Calculations on W4CoP (P4/mcc) with MACE-MPA-0 (machine-learned potential) yield a volume of 13.7 Å³ per atom.
Calculations on cubic ZnS with HSE06 yield a calculated smallest direct gap of 3.244 eV. Measurements on ZnS (F-43m) find a band gap of 3.8 eV (sphalerite, p-type).
With HSE06@PBE, we obtain for tetragonal LiSrGaP2 (I-4m2) a calculated band gap of 1.36 eV.
Calculations on hexagonal FeSi (P63/mmc) (started as NiAs type) with r²SCAN (remark: doubtful: it includes the strain energy of another functional's geometry) yield an energy relative to the P213 structure of 216.7 meV/atom.
With HSE06, we obtain for tetragonal ordered Mg0.75Zn0.25O (P4/mmm) (at 2.5 GPa) a calculated band gap of 4.56 eV.
With LDA, we obtain for a sheet of GaSe a calculated band gap of 1.86 eV.
With r²SCAN, we obtain for Ta3AlC2 MAX phase a lattice constant a of 3.091 Å, a lattice constant c of 19.20 Å, a density of 12.42 g/cm³ and a mean distance to the nearest neighbour of 2.303 Å. As measured, it has a = 3.09, c = 19.16 Å and a density of 12.2 g/cm³ (theoretical density from lattice parameters).
Calculations on orthorhombic Ba2CaNb3O9 (Cmmm) (+2% uniaxial strain along [100]) with PBE yield a density of states within about 0.4 eV of the Fermi level of 0.237 states/eV per atom.
Calculations on Ge5SiN8 (F-43m) (-3% biaxial strain in the (001) plane, other dimensions held) with PBE+D3 yield a calculated smallest direct gap of 1.981 eV.
With PBEsol, we obtain for monoclinic ordered AlP0.75Sb0.25 (Cm) (remark: doubtful) a hole mass (harmonic mean over directions) of 0.282 m_e.
With PBEsol, we obtain for tetragonal Cs2AgYCl6 (P4/mmm) a hole mass (harmonic mean over directions) of 0.544 m_e, a shear modulus (Hill average) of 10.48 GPa, a Young's modulus (Hill average) of 27.12 GPa, an elastic constant C11 of 65.69 GPa and an elastic constant C12 of 15.86 GPa.
With PBEsol, we obtain for tetragonal NbRu (P4/mmm) (remark: without LO-TO splitting) a highest zone-center phonon frequency of 159 cm⁻¹.
With SCAN, we obtain for hcp Mg (P63/mmc) (remark: without LO-TO splitting) a highest zone-center phonon frequency of 252 cm⁻¹. As measured, it has a highest zone-centre phonon of 7.23 THz (hcp, 290 K, Γ3+ mode, from force-constant fit to measured phonon data).
Calculations on Bi2Al4O9 (Pbam) with PBE yield a volume of 12.4 Å³ per atom. Experimentally, it has a volume of 11.90 Å³/atom (diffraction).
With LDA, we obtain for ZnIn6SnN8 (P3m1) a calculated band gap of 0.00 eV.
With r²SCAN, we obtain for monoclinic Sn2Ge3S2Te3 (Cm) (-0.8% uniaxial strain along [010]) an energy relative to the unstrained cell of 0.330 meV/atom and a uniaxial stress, positive in tension of -0.450 GPa.
With MACE-MPA-0 (machine-learned potential), we obtain for monoclinic In6PAs2Sb3 (Cm) a shear modulus (Hill average) of 16.17 GPa, a Young's modulus (Hill average) of 42.96 GPa, a Poisson's ratio (Hill average) of 0.328, a longitudinal speed of sound in a polycrystal of 3.154 km/s, a transverse speed of sound in a polycrystal of 1.594 km/s and an elastic Debye temperature of 177.7 K.
Calculations on monoclinic FeZnAsCl (Cm) (+2.4% biaxial strain in the (001) plane) with PBE+D3(BJ) (remark: doubtful) yield a density of states within about 0.4 eV of the Fermi level of 0.733 states/eV per atom.
Calculations on monoclinic SnGe3Si2N8 (Pm) with LDA (remark: doubtful: it includes the strain energy of another functional's geometry) yield a formation energy of -0.58 eV per atom.
With HSE06@PBE, we obtain for monoclinic InAl2GaPAs3 (Pm) (+1% biaxial strain in the (001) plane) a calculated smallest direct gap of 1.790 eV.
With r2SCAN+D3(BJ), we obtain for zinc-blende GaN (F-43m) a hole mass (harmonic mean over directions) of 0.369 m_e. In the lab, GaN (wurtzite, P63mc) shows a hole mass of 0.8 m_e (approximate).
Calculations on tetragonal Pb2HfSnO6 (P4mm) with MACE-MPA-0 (machine-learned potential) yield a lowest optical phonon at the zone centre (negative if imaginary) of -61.16 cm⁻¹.
With PBEsol, we obtain for monoclinic LiAgF2 (Cm) (remark: doubtful: the differences between the cells may be largely numerical noise or rounding) a mean electron effective mass of 0.74 electron masses.
Calculations on rhombohedral RuCo2NiSi8 (R3m) (-3% uniaxial strain along [11-20]) with PBEsol yield a density of states within about 0.4 eV of the Fermi level of 0.311 states/eV per atom, an energy relative to the unstrained cell of 5.324 meV/atom and a uniaxial stress, positive in tension of -4.166 GPa.
With r²SCAN, we obtain for cubic ScCl2 (Fm-3m) a density of states within about 0.2 eV of the Fermi level of 1.867 states/eV per atom and a mean Fermi velocity of 1.169 10⁵ m/s.
Calculations on CsPbF3 (Pm-3m) (on the lattice of CsCaF3) with PBE yield a mean electron effective mass of 0.34 electron masses.
With PBEsol, we obtain for ZrWAlC (P-6m2) (at 8 GPa) a density of states within about 0.2 eV of the Fermi level of 0.557 states/eV per atom.
With PBEsol, we obtain for rhombohedral Cs2TiCl3Br3 (R3m) (at 4.5 GPa) a static dielectric constant of 7.9.
Calculations on YbGePI (R3m) with rev-vdW-DF2 (remark: 4f levels left out) yield a calculated smallest direct gap of 1.369 eV.
With PET-OMat-S (machine-learned potential), we obtain for monoclinic NiCu3Al3 (Cm) a shear modulus (Hill average) of 41.12 GPa and a Young's modulus (Hill average) of 111.7 GPa.
Calculations on orthorhombic KMnVF6 (Imma) with PBE+U yield a net magnetic moment of 0.00 μB per atom.
With HSE06, we obtain for alpha-Ga4GeO8 a calculated band gap of 4.18 eV.